Computed values

We ran r²SCAN with independent particles and G0W0's gap, at 589 nm on antifluorite magnesium stannide (using the r²SCAN-relaxed structure) and found that its refractive index is 6.29 and its birefringence is 0.000. Measurements on Mg2Sn (Fm-3m) find a refractive index of 4.2 (at 550 nm, approximate value). When sodium tungstate in Fd-3m is calculated with HSE (remark: of the electrons alone, at long wavelengths), the refractive index is 1.62 and the birefringence is 0.000. In experiments on it, the refractive index is 1.679 (powder, at 589 nm, grain immersion). We ran r²SCANh on cubic BAs in F-43m (remark: of the electrons alone, at long wavelengths) and found that its refractive index is 2.99 and its birefringence is 0.000. In the lab, BAs (F-43m) shows a refractive index of 3.02 (single crystal, at 778 nm, Brewster angle). We ran r²SCAN+rVV10 with independent particles and HSE06's gap, at long wavelengths on NaCl-type potassium bromide (cell and ions relaxed in r2SCAN+rVV10) and found that its refractive index is 1.61 and its birefringence is 0.000. Experiment gives it a refractive index of 1.527 (at 9724 nm, 295.15 K). When Ba2ZnSi2O7 in C2/c is calculated with r²SCAN+D3 (remark: of the electrons alone, at long wavelengths), the refractive index is 1.73 and the birefringence is 0.0237. When parascandolaite (potassium magnesium fluoride) (using the r²SCAN-relaxed structure) is calculated with r²SCAN with independent particles and HSE06's gap, at long wavelengths, the refractive index is 1.41 and the birefringence is 0.000. Experiment gives it a refractive index of 1.392 (at 589 nm). When rock-salt BaSe in Fm-3m is calculated with HSE (remark: of the electrons alone, at long wavelengths), the refractive index is 2.16 and the birefringence is 0.000. In the lab, it shows a refractive index of 2.268 (cubic, at 589 nm, 298 K). When hexagonal yttrium indium oxide in P6₃cm is calculated with GGA-PBEsol (remark: of the electrons alone, at long wavelengths), the refractive index is 2.12 and the birefringence is 0.0377. We ran RPBE on bismuth tantalate in Pnna (remark: of the electrons alone, at long wavelengths) and found that its refractive index is 2.36 and its birefringence is 0.0599. When rock salt cobalt(II) oxide is calculated with HSEsol (remark: of the electrons alone, at long wavelengths), the refractive index is 2.26 and the birefringence is 0.000. Measurements on it find a refractive index of 2.3 (at 589 nm). We ran HSE on iron(II) bromide in P-3m1 (r2SCAN+D3 geometry) (remark: D3 may have made this false; on the structure from r²SCAN+D3, of the electrons alone, at long wavelengths) and found that its refractive index is 1.99 and its birefringence is 0.214. When rutile SnO2 in P42/mnm is calculated with r²SCAN0 (remark: of the electrons alone, at long wavelengths), the refractive index is 1.91 and the birefringence is 0.0905. Experimentally, SnO2 (P42/mnm) has a refractive index of 1.996 (tetragonal, at 589 nm) and a size of the birefringence of 0.097 (cassiterite (rutile), at 589 nm).